DFT results

With DFT (PBE), we obtain for SmDy2O4I (Cmcm, No. 63) (remark: 4f levels left out) a theoretical minimum direct band gap of 4.33 eV.
Calculations on MnFeNi2Sb2 (P-4m2, No. 115) with r2SCAN meta-GGA yield a D_calc of 7.71 g cm⁻³, an energy relative to competing phases of 48 meV atom⁻¹, a cohesive energy per atom of 3.94 eV/atom and a density of states at the Fermi level of 0.45 per eV per atom.
Calculations on Sr2V3O8(OH) (P21/m, No. 11) with r²SCAN+U yield a maximum atomic magnetic moment μ_max of 1.50 μ_B, a spontaneous magnetization of 0.00 T and a min(E_non-FM) − E_FM of -12 meV per magnetic atom.
Calculations on Na3RuO4 (P2/c, No. 13) with DFT (PBE) yield a D_calc of 4.01 g cm⁻³, an energy relative to competing phases of -72 meV atom⁻¹ and a cohesive energy per atom of 4.20 eV/atom.
Calculations on UIrO6 (R-3) with r²SCAN+U yield a net magnetization of 0.0 μB per atom.
Calculations on Cs4CuCl5 (P-4m2, No. 115) with r²SCAN+rVV10 yield a theoretical E_g of 2.2 eV.
Calculations on Na3Nb5O10 (Amm2, No. 38) with r2SCAN meta-GGA yield a D_calc of 5.20 g cm⁻³, a cohesive energy per atom of 6.09 eV/atom and a density of states at the Fermi level of 0.22 per eV per atom.
With r²SCAN+rVV10, we obtain for Cs3Li2Au3S4 (P2/m) a formation enthalpy of -1.0 eV/atom.
With r2SCAN meta-GGA, we obtain for wurtz-stannite Cu2ZnSiS4 a B_0 of 87 GPa.
With PBEsol+DMFT at 600 K with a fixed double counting, paramagnetic, we obtain for skutterudite CaFe4P12 (double counting: fixed, kelvin: 600) a PM-state E_gap (DMFT) of 0.0 eV, a m*/m_band (DMFT) of 1.3, a DMFT electronic specific heat coefficient per formula unit of 31.9 mJ/(mol K²), a long-lived local magnetic moment (DMFT) of 0.3 μ_B and an instantaneous on-site magnetic moment m_inst (DMFT) of 1.57 μ_B.
With an estimate of Ce³⁺'s light (PBEsol ΔSCF and a learned potential's force constants), we obtain for calcite LuBO3 (R-3c, No. 167) a Ce(III) luminescence Stokes shift (est.) of 0.13 eV and a predicted full width at half maximum of each of the two Ce³⁺ emission sub-bands at 300 K of 159 meV.
Calculations on FeS4 (P21/c, No. 14) with DFT (PBE) yield a net magnetization of 0.0 μB per atom.
With r²SCAN+rVV10, we obtain for Zr2VI6 (R-3m, No. 166) a formation enthalpy of -1.0 eV/atom.
Calculations on Cu2MnO4 (Imma, No. 74) (compare: mixture) with DFT (PBEsol) yield a volume calculated with the PBEsol functional of 9.85 Å³/atom, a formation energy calculated with the PBEsol functional of -1.064 eV/atom and a largest magnetic moment on any atom in GGA-PBEsol of 2.28 μ_B.
With r2SCAN meta-GGA, we obtain for LuPtP (P-62m, No. 189) a D_calc of 12.97 g cm⁻³, a cohesive energy per atom of 5.79 eV/atom and a density of states at the Fermi level of 0.08 per eV per atom.
With DFT (PBE), we obtain for CsLiZnCl4 (I-4, No. 82) a V/N of 34 Å³/atom.